DFT results

CN (space group Pnnm); r²SCAN; computed smallest valence-to-conduction band separation at the same k-point 4.97 eV
zinc-blende CuCl (space group F-43m); HSE; computed smallest valence-to-conduction band separation at the same k-point 2.41 eV [lab value: band gap 3.4 eV (direct)]
Hf2PbBaO6 (space group Fm-3m); HSE; computed smallest valence-to-conduction band separation at the same k-point 4.49 eV; mass per unit volume 9.24 g/cc; energy relative to competing phases 39 meV atom⁻¹
Ti2ScS4Cl3 (space group P-3); HSE; computed smallest valence-to-conduction band separation at the same k-point 0.67 eV
BiAcO2Se (space group Amm2); HSE; computed smallest valence-to-conduction band separation at the same k-point 2.32 eV
YKTe2 (space group R-3m); HSE; computed smallest valence-to-conduction band separation at the same k-point 3.02 eV
α-TeO2; HSE; computed smallest valence-to-conduction band separation at the same k-point 4.22 eV [lab value: smallest direct gap 3.79 eV (alpha-TeO2 (paratellurite), powder, diffuse reflectance spectroscopy)]
FeSr2H5F (space group I4mm); HSE; computed smallest valence-to-conduction band separation at the same k-point 4.06 eV
NbOBrCl (space group C2); r²SCAN; computed smallest valence-to-conduction band separation at the same k-point 1.30 eV
LiCoO2 (space group Fd-3m); r2SCAN+rVV10; computed smallest valence-to-conduction band separation at the same k-point 1.97 eV
Al(NH3)2I3 (space group C2/m); HSE06+D3; computed smallest valence-to-conduction band separation at the same k-point 3.73 eV; mass per unit volume 3.70 g/cc; energy relative to competing phases 25 meV atom⁻¹
AgCsTe (space group P4/nmm); HSE; computed smallest valence-to-conduction band separation at the same k-point 1.87 eV
FeCuS2 (space group P-4m2); HSE; computed smallest valence-to-conduction band separation at the same k-point 1.64 eV [lab value: FeCuS2 (I-42d): smallest direct gap 0.76 eV (film, spectroscopic ellipsometry)]
SrMg2As2 (space group P-3m1); HSE; computed smallest valence-to-conduction band separation at the same k-point 2.38 eV
LaFrO2 (space group Pna21); HSE; computed smallest valence-to-conduction band separation at the same k-point 3.34 eV; bandgap calculated with spin–orbit coupling (SOC) 3.17 eV; mass per unit volume 5.83 g/cc; energy relative to competing phases 26 meV atom⁻¹
PdAsP (space group Cc); HSE; computed smallest valence-to-conduction band separation at the same k-point 1.20 eV
InAgGeSe4 (space group I-4); HSE; computed smallest valence-to-conduction band separation at the same k-point 1.88 eV
MoTiZnO6 (space group R3); r²SCAN; computed smallest valence-to-conduction band separation at the same k-point 2.84 eV
γ-P3N5; HSE; computed smallest valence-to-conduction band separation at the same k-point 4.84 eV; mass per unit volume 3.61 g/cc; energy relative to competing phases 95 meV atom⁻¹ [lab value: density 3.65 g/cm³ (γ)]
double perovskite NbScCa2O6; HSE; computed smallest valence-to-conduction band separation at the same k-point 4.91 eV
eulytite-type Bi4Ge3O12; r²SCAN; computed smallest valence-to-conduction band separation at the same k-point 4.21 eV [lab value: band gap 4.1 eV (eulytite, 298 K, approximate)]
H3O5Re (space group P41); r2SCAN+rVV10; computed smallest valence-to-conduction band separation at the same k-point 4.45 eV
ReZn2KN4 (space group I-42m); HSE; computed smallest valence-to-conduction band separation at the same k-point 1.74 eV
SrS4O13 (space group C2/c); HSE; computed smallest valence-to-conduction band separation at the same k-point 6.96 eV